Simulation summary

HfMn2Ni9 [I4/mmm], I4/mmm order with 67% unlike pairs by DFT (PBEsol) => bulk modulus B0 203 GPa
InGa3Al2N6 [C222, orthorhombic], biaxial ε∥ = -1%, (001) plane by DFT-LDA => calculated Eg (direct) 1.915 eV
zincblende molybdenum mononitride by RPA@r2SCAN => structural energy difference relative to the P63/mmc form 447.7 meV per atom
SrPd4O8 [R-3m, rhombohedral], biaxial ε∥ = +1.5%, (0001) plane by BEEF-vdW => cell volume per atom 16 A^3/atom
Cu5S [C2/m, monoclinic] by DFT (PBEsol) => bulk modulus B0 141 GPa
B19 TiPt [Pmma, orthorhombic], biaxial ε∥ = -2%, (100) plane by r2SCAN meta-GGA => longest Pt–neighbour distance in the first coordination sphere 2.957 Å, (100) out-of-plane strain 1.718 %
CaBi2Ta2O9 [I4/mmm] by r2SCAN meta-GGA => strong optical absorption onset E_onset at 10 μm⁻¹ 4.061 eV, optical reflectance for 589 nm light 17.55 %, 589 nm refractive index 2.442, imaginary part of the refractive index at 589 nm 0.000, 193 nm refractive index 2.251, imaginary part of the refractive index at 193 nm 1.681
C14H14Cl2N2OZn [P-1] by HSE06+D3 => unit-cell parameter a 7.832 Å, b-axis length 9.095 Å, c lattice constant 10.43 Å, theoretical density 1.633 g cm⁻³, average nearest-neighbor distance ⟨dNN⟩ 1.233 Å; vs lab value: a = 7.981, b = 16.462, c = 19.508 Å (single crystal, 293 K, single-crystal X-ray diffraction, on the paper's own axes)
Ruddlesden–Popper Sr4Cr3O10, biaxial ε∥ = -1.6%, (001) plane by CHGNet 0.3.0 (machine-learned potential) (remark: not the ground state) => strain energy per atom 1.450 meV per atom, average of the two in-plane principal stresses (tension taken as positive) -0.971 GPa
Pt3Cu4 [R3m, rhombohedral], under 6 GPa pressure by r2SCAN meta-GGA => mean density of states in a window of roughly ±0.2 eV centred on EF 0.447 states/eV per atom
CoAgInBi [Pmn21, orthorhombic], -2.25% [100] uniaxial strain, lateral dimensions fixed by DFT (PBEsol) => mean density of states in a window of roughly ±0.2 eV centred on EF 0.561 states/eV per atom, strain energy per atom 4.036 meV per atom, σ_uniaxial (tensile > 0) -2.884 GPa
Ir7Ge3Si [P-6m2, hexagonal] by DFT (PBEsol) (remark: doubtful: it relaxed to a cell whose proportions differ from the given one's by over 8%) => cell volume per atom 15 A^3/atom
beta1-potassium hexafluorouranate(IV) by DFT (PBEsol) => heat of formation -3.3 eV per atom
ZrMoSi [Pnma] by DFT-LDA => mean density of states in a window of roughly ±0.4 eV centred on EF 0.481 states/eV per atom
Sb2Se2Te [R-3m, rhombohedral], +2% strain applied along the [0001] axis by rVV10 => cell volume per atom 30 A^3/atom; vs lab value: unstrained Sb2Se2Te (R3m): volume 28.79 Å³/atom (diffraction)
Sn2Si4C3Ge3 [Pmm2, orthorhombic], biaxial ε∥ = +1%, (010) plane by TPSS => mean density of states in a window of roughly ±0.4 eV centred on EF 0.046 states/eV per atom